Computed values

crystal	space group	method	volume [Å³/atom]	lab value
tetragonal Ir1 W1	P4/nmm, tetragonal	DFT-PBEsol	14.9	Ir1 W1 (Pmma): volume 14.78 Å³/atom (diffraction)
tetragonal C1 Nb1 V1	I-42d, tetragonal	DFT (r2SCAN)	12.7	-